{"formula": "monoclinic WTeSe", "sg": "C2/m", "xc": "r²SCAN+rVV10", "unscreened plasma frequency [eV]": 1.84, "root-mean-square Fermi velocity [×10⁵ m/s]": 3.63, "electrical resistivity times electron MFP [×10⁻¹⁶ Ω m²]": 56.3, "min. plasma freq. [eV]": 1.01, "largest principal plasma frequency [eV]": 2.41, "ρ0λ along the best axis [×10⁻¹⁶ Ω m²]": 36.4}
{"formula": "orthorhombic Sn2MgO3", "sg": "Pnma", "xc": "r²SCAN shifted to the HSE06 gap", "computed offset of the absorption onset above the band gap [eV]": 0.41, "direct-transition absorption onset at α = 10 × 10⁴ cm⁻¹ [eV]": 2.61, "η_max of an ideal 0.5 μm thick solar cell (direct transitions only) [%]": 16.5}
{"formula": "triclinic C7H7Cl2NO2S", "sg": "P-1", "xc": "r²SCAN+rVV10", "electron DOS effective mass [m_0]": 7.4, "effective density of states in the conduction band at 300 K [cm^-3]": 5.1e+20, "energy difference between the first and second conduction bands [eV]": 0.17, "effective mass of holes [m_0]": 3.7, "valence band DOS mass [m_0]": 3.5, "Nv at 300 K [cm^-3]": 1.7e+20}
{"formula": "hexagonal Bi2FeZr3Sc3", "sg": "P-62m", "xc": "DFT (r2SCAN)", "ΔHf [eV per atom]": -0.4}
{"formula": "hexagonal EuKO2", "sg": "P6_3/mmc", "xc": "DFT (r2SCAN)", "oxygen 2p occupation number per atom": 4.9, "occupied O 2p band centre relative to the VBM [eV]": -2.30}
{"formula": "monoclinic PuLaNBr3", "sg": "C2/m", "xc": "r²SCAN+rVV10", "energy above the hull (EAH) [meV/atom]": 16, "atomization energy per atom [eV per atom]": 4.91, "ρ_calc [g/cm3]": 6.39, "formation energy with SOC [eV per atom]": -2.037}
{"formula": "tetragonal TaCu2S4", "sg": "P-42m", "xc": "r²SCAN+rVV10", "Fermi-level density of states [per eV per atom]": 0.43}
{"formula": "tetragonal Al8Fe4Th", "sg": "I4/mmm", "xc": "DFT (r2SCAN)", "largest sphere-integrated spin magnetic moment [Bohr magnetons]": 2.13, "mean spin-splitting energy over the uppermost 1 eV of the occupied bands [eV]": 0.077, "average spin splitting within 1 eV above the conduction band minimum [eV]": 0.12, "maximum current spin polarization [%]": 17, "altermagnetic stabilisation energy, min E_other − min EAM [meV per magnetic atom]": 2.8, "experimental value": "ordered moment = 1 μB (powder, for Fe, 1.5 K, neutron diffraction)"}
{"formula": "monoclinic Ir2LaCa3", "sg": "C2/m", "xc": "DFT (r2SCAN)", "avg. Bader vol. (Ca) [Å³]": 18.2, "avg. Bader vol. (La) [Å³]": 23.9, "avg. Bader vol. (Ir) [Å³]": 40.1}
{"formula": "monoclinic C12H9N2O5PV", "sg": "P2_1/m", "xc": "r²SCAN+rVV10", "energy above the hull (EAH) [meV/atom]": 166, "atomization energy per atom [eV per atom]": 5.46, "ρ_calc [g/cm3]": 1.94}
{"formula": "triclinic Bi2O3 (bismuth(III) oxide)", "sg": "P1", "xc": "DFT (r2SCAN)", "bismuth 6s occupation number per atom": 1.7, "occupied Bi 6s band centre relative to the VBM [eV]": -8.42, "bismuth 6p occupation number per atom": 1.4, "occupied Bi 6p band centre relative to the VBM [eV]": -3.54, "oxygen 2p occupation number per atom": 5.0, "occupied O 2p band centre relative to the VBM [eV]": -2.56}
{"formula": "tetragonal NbCs3Cl7", "sg": "P4/mbm", "xc": "r²SCAN+rVV10", "energy above the hull (EAH) [meV/atom]": 37, "atomization energy per atom [eV per atom]": 3.73, "ρ_calc [g/cm3]": 3.42}
{"formula": "tetragonal Rh2KSbP", "sg": "I4mm", "xc": "DFT (r2SCAN)", "average volume per atom [Å³ per atom]": 23}
{"formula": "ErPaN2Se", "sg": "I4mm", "xc": "r²SCAN shifted to the HSE06 gap", "RI (long-wavelength limit)": 2.88, "ε∞": 8.29, "n at 589 nm": 3.18, "double refraction at long wavelengths": 0.285, "birefringence at a wavelength of 589 nm": 0.385, "direct-transition absorption onset at α = 1 × 10⁴ cm⁻¹ [eV]": 2.67}
{"formula": "AgTeOF3", "sg": "P42/n", "xc": "DFT (r2SCAN)", "me* [m_0]": 3.80}
{"formula": "trigonal ZnAu2Sc3", "sg": "P-3m1", "xc": "DFT (r2SCAN)", "interband contribution to ε2 at 0.5 eV": 88, "interband contribution to ε2 at 0.75 eV": 29, "interband contribution to ε2 at 1 eV": 14, "interband contribution to ε2 at 1.25 eV": 10, "interband contribution to ε2 at 1.5 eV": 9.8, "interband contribution to ε2 at 2 eV": 9.6}